{"formula": "Pt2Si", "sg": "I4/mmm", "case": "(110) plane strained biaxially by +2.4%", "observed": "unstrained Pt2Si (I4/mmm): a = 3.933, c = 5.91 Å, density = 16.268 g/cm³ (X-ray)", "xc": "GGA-PBEsol", "lattice constant a [Å]": 3.950, "lattice constant c [Å]": 6.094, "density [g/cm³]": 14.62, "mean distance to the nearest neighbour [Å]": 2.494, "shortest distance from Pt to its first shell of neighbours [Å]": 2.494, "longest distance from Pt to its first shell of neighbours [Å]": 3.047}
{"formula": "orthorhombic PbCl2", "case": "(010) plane strained biaxially by +0.75%", "xc": "r²SCAN", "remark": "doubtful: the result may have an error that comes from the set-up or the analysis", "electron effective mass [m_e]": 1.00}
{"formula": "SnSi2O6", "sg": "C2", "case": "(001) plane strained biaxially by +1.6%", "xc": "GGA-PBEsol", "electron effective mass [m_e]": 0.58}
{"formula": "LuScO3", "sg": "I4/mcm", "xc": "GGA-PBE", "electron effective mass [m_e]": 0.36}
{"formula": "Cu3Au-type MnPt3", "case": "pressurized to 3 GPa", "xc": "GGA-PBE", "remark": "without LO-TO splitting", "highest zone-center phonon [cm-1]": 205}
{"formula": "NbTaGa6", "sg": "C2/m", "xc": "GGA-PBE", "formation energy [eV/atom]": -0.22}
{"formula": "ordered AlAs0.5Sb0.5", "sg": "R3m", "case": "(10-10) plane strained biaxially by +1.6%", "xc": "HSE06@PBE", "calculated smallest direct gap [eV]": 0.776}
{"formula": "NbPCl", "sg": "P-6m2", "case": "pressurized to 3 GPa", "xc": "PBE+D3(BJ)", "change in volume [%]": -4.798}